Computed values

Task: estimate the band alignment in G0W0 (on r2SCAN's bands) result for β-tin selenide(010) (remark: the crystal distorts in a learned potential).
Answer: ionization energy (G0W0) 4.90 eV, EA (G0W0) 4.21 eV, G0W0 hole injection barrier from InP at the lowest-energy surface -1.09 eV, limiting energy barrier from InP calculated with one-shot GW -1.09 eV and conduction-band discontinuity ΔEC with respect to InP (one-shot GW, lowest-energy surface) 0.33 eV
When SnSe (orthorhombic (GeS-type, Pnma)) is measured, the ionisation energy is 4.92 eV ((100) face, XPS secondary cut-off) and the electron affinity is 4.03 eV ((100) face, photoemission plus optical absorption).

Q: What does r2SCAN+rVV10 give for orthorhombic TlAgS (#62)?
A: The modulus of rigidity (G) is 15 GPa and the Young's modulus is 40 GPa.

Q: What does r²SCAN give for rhombohedral Ba₂Pd₁₇ (#166)?
A: The mass density is 10.32 g cm⁻³, the energy above the convex hull of competing phases is 23 meV per atom, the cohesive energy Ec is 4.09 eV per atom and the electronic density of states at the Fermi level N(EF) is 1.21 per eV per atom.

Task: estimate the r²SCAN result for a Si self-interstitial in orthorhombic Nb₃SiC (#63) (remark: with one C atom pushed out of its site).
Answer: binding energy of an extra silicon atom to the host lattice -4.53 eV and relaxation volume of one Si interstitial 20.7 Å^3